Simulation summary

In7Ga8Al16IrO48 [P2, no. 3] by DFT (r2SCAN) => electronic contribution to the dielectric constant from r2SCAN 3.44
LiMg2Te2I [Cmc21, no. 36] by r²SCAN+rVV10 => volumetric mass density 3.66 g/cm³, ΔE vs. competing phases 25 meV/atom, atomisation energy per atom 3.07 eV/atom
Ba2Ge3Si [P-3m1, no. 164] by r²SCAN+rVV10 => mean surface energy of the equilibrium morphology 0.66 J m-2, surface area fraction of the dominant form on the equilibrium crystal shape 35 %, flatness of the equilibrium crystal habit 1, Wulff shape elongation 1.25, sphericity of the Wulff shape 0.94, 5 nm particle formation energy -0.437 eV/atom
BaSrZnTeO6 [P4/nmm, no. 129] by hybrid DFT (HSE06) => calculated smallest valence-to-conduction band separation at the same k-point 2.99 eV, calculated E_g^SOC 2.99 eV
Ba2W3S8 [P321, no. 150] by hybrid DFT (HSE06) => calculated smallest valence-to-conduction band separation at the same k-point 1.24 eV
ZnBeGe2N4 [I-4, no. 82] by a fit to the RPA's screening (on r²SCAN's bands) => inverse screening radius 1.45 Å⁻¹
Ca3Y4S8 [C2/m] by DFT (r2SCAN) => ΔE_f -2.4 eV/atom
CsBeSiH5 [C2/m, no. 12] by DFT (r2SCAN) => volumetric mass density 2.01 g/cm³, ΔE vs. competing phases 16 meV/atom, atomisation energy per atom 2.80 eV/atom
LiSr2IrO6 [P1, no. 1] by hybrid DFT (HSE06) => calculated smallest valence-to-conduction band separation at the same k-point 0.72 eV
BSCl [Pnma], (100) surface by r²SCAN+rVV10 => surface energy 0.1 J m-2
Sm2TiO5 [Pnma], (210) surface, against: GaAs by band alignment (HSE06, as a correction to r²SCAN) (remark: 4f levels left out) => conduction-band discontinuity ΔE_C with respect to GaAs (HSE06 hybrid functional) 2.03 eV, hole barrier height Φ_h from GaAs (HSE06) 1.87 eV, lower of the electron and hole barriers from GaAs (HSE06, most stable facet) 1.87 eV
Gd3Si6N11 [P4bm, no. 100] by an estimate of Ce³⁺'s light (r²SCAN+U ΔSCF and a learned potential's force constants, scaled to measurement) => estimated Ce³⁺ 5d–4f photoluminescence (PL) energy 2.12 eV